## ScNiZn [Cmcm]
r²SCAN results
bulk modulus: 115 GPa

## (3 3 1) Ba2CdTaO6 surface [Fm-3m]
r²SCAN results
surface formation energy: 0.9 J m-2

## TaNiGa [F-43m]
r²SCAN results
magnetic moment per atom: 0.0 μB/atom

## 9R-BaRuO3 [R-3m]
r²SCAN results
remark: the magnetic order is undecided
highest magnetic moment on any atom: 0.87 μB
saturation magnetization: 0.11 T
absolute DOS spin polarization at E_F: 93 %
experiment: BaRuO3 (3C cubic perovskite, Pm-3m): saturation moment per atom = 0.16 μB